Calculated properties

GaC5NH5I3 (space group P-1), Zn on Ga's site by the study of a defect (r²SCAN+rVV10, against HSE06's band edges) → defect's formation energy in mid-gap, under the growth that favours it 0.94 eV
hexagonal AlTi$_4$N$_3$ (aluminum titanium nitride) (space group P6$_3$/mmc, no. 194) by GGA-PBEsol → density 4.89 g/cm³, energy above competing phases -22 meV/atom, states at Fermi level 0.15 per eV per atom; vs experiment: density = 4.7 g/cm³ (413 MAX phase)
orthorhombic NbRhSi (niobium rhodium silicide) (space group Pnma, no. 62) by r²SCAN → volume 14.6 Å³/atom; vs experiment: volume = 14.48 Å³/atom (diffraction)
hexagonal Zr$_8$Al$_5$N$_4$ (zirconium aluminum nitride) (space group P6$_3$/m, no. 176) by r²SCAN → shear modulus 101 GPa, Young's modulus 248 GPa
(41$\bar{5}$0) rhombohedral Nb-Tc-Al compound Nb$_6$Tc$_7$Al surface (space group R$\bar{3}$, no. 148) by r²SCAN → work function 4.18 eV
triclinic Al$_2$Si$_2$O$_7$ (space group P$\bar{1}$, no. 2) by r²SCAN → energy of formation -3.12 eV/atom; vs experiment: Al2Si2O7 (metakaolinite): formation enthalpy = -792.7 kcal/mol (298 K)
(001) monoclinic Zr$_8$O$_3$N$_2$ surface (space group C2/m, no. 12) by r²SCAN → surface energy 1.78 J/m2
black dioptase (CuSiO3) (space group R-3) by r²SCAN+U+rVV10 → calculated least direct gap 2.62 eV; vs experiment: band gap = 3.52 eV (dehydrated dioptase, powder, 300 K, UV-VIS reflectance)
tetragonal Cr$_3$Mn$_{10}$Si$_5$ (chromium manganese silicide) (space group I4mm, no. 107) by r²SCAN → energy of formation -0.22 eV/atom
Cs2Ba3Mo3Re2O20 (space group I-4) by r²SCAN → net moment 0.00 μB/atom
BiRuO4 (space group P21/c) by r²SCAN → volume 12.6 Å³/atom
tetragonal CaCo$_7$Si$_3$ (calcium cobalt silicide) (space group I4/mmm, no. 139) by r²SCAN → shear modulus 84 GPa, Young's modulus 212 GPa